How well do first-principles methods describe Na3Sb (P63/mmc)?

Band gap. Calculations give 1.29 eV with HSE06+D3. In the lab it is 1.1 eV (α).

Density. Calculations give 2.98 g/cm³ with HSE06+D3. In the lab it is 2.67 g/cm³ (hexagonal, calculated from crystal structure).

Volume. Calculations give 26.56 Å³/atom with HSE06+D3. Experiment gives 29.48 Å³/atom (diffraction).